Compound & Symmetry & Functional & Remark & Result & experiment \\
\hline
GdSi & #62 & r2SCAN & in its own antiferromagnetic order & magnetic moment 0.00 μ_B/atom & saturation moment per atom 3.65 μB (single crystal, in a saturating field, 4.2 K, pulsed-field magnetization up to 40 T) \\
2H-WSe$_{2}$ & - & revPBE & it relaxed far from the starting structure; the highest of several in any direction & wavenumber of the LO mode at the zone centre 296 cm^-1 & - \\
Cs3Bi2I6Cl3 & P-3m1 & BEEF-vdW & - & calculated band-gap energy 2.20 eV & optical gap 2.07 eV \\
rock-salt NaBr & Fm-3m & AM05 & without LO-TO splitting & highest-frequency Γ mode without LO–TO splitting 122 cm^-1 & NaBr (Fm-3m): highest zone-centre phonon 135 cm⁻¹ (film, far-infrared transmission) \\
pyrite-type MnS$_{2}$ & - & r2SCAN0 & - & mean atomic volume 19.0 Å3/atom & volume 18.76 Å³/atom (diffraction) \\
zabuyelite (Li$_{2}$CO$_{3}$) & - & r2SCANh & - & mean atomic volume 9.6 Å3/atom & volume 9.74 Å³/atom (diffraction) \\
chalcopyrite InCuS$_{2}$ & - & HSEsol & - & cell parameter a 5.481 Å; unit cell dimension c 11.068 Å & a = 5.528, c = 11.08 Å (chalcopyrite, 298 K) \\
GaCl$_{3}$ & #12 & r2SCAN+D3 & - & calculated E$_{g}$ (direct) 4.78 eV & - \\
YbTe & #225 & PBE+D3 & - & mean atomic volume 29.5 Å3/atom & volume 32.25 Å³/atom (diffraction) \\
natisite-type TiLi$_{2}$GeO$_{5}$ & - & B3LYP & - & electronic dielectric constant 3.29 & - \\
gray As & #166 & PBE0 & it relaxed far from the starting structure & calculated E$_{g}$ (direct) 2.90 eV & As (Cmce): band gap 0.29 eV (quoted from a scanning tunnelling study) \\
V$_{4}$Ba$_{2}$Te$_{3}$O$_{18}$ & #15 & rev-vdW-DF2 & - & cell parameter a 19.985 Å; unit-cell parameter b 5.576 Å; unit cell dimension c 14.763 Å; β 98.98 ° & - \\
B2 CsBr & - & r2SCAN+D4 & - & static dielectric constant κ 6.9 & static permittivity 6.5 \\
β-Ga$_{2}$Se$_{3}$ & - & vdW-DF-cx & - & calculated band-gap energy 1.01 eV & band gap 1.96 eV (β, 300 K, indirect, electroabsorption) \\
BiAgCs$_{2}$Br$_{6}$ double perovskite & - & BEEF-vdW & - & mean atomic volume 39.4 Å3/atom & - \\
PbCl2-type SnCl$_{2}$ & - & r2SCANh & - & E$_{form}$ -1.13 eV per atom & formation enthalpy -325.1 kJ/mol (298 K, tabulated standard enthalpy of formation) \\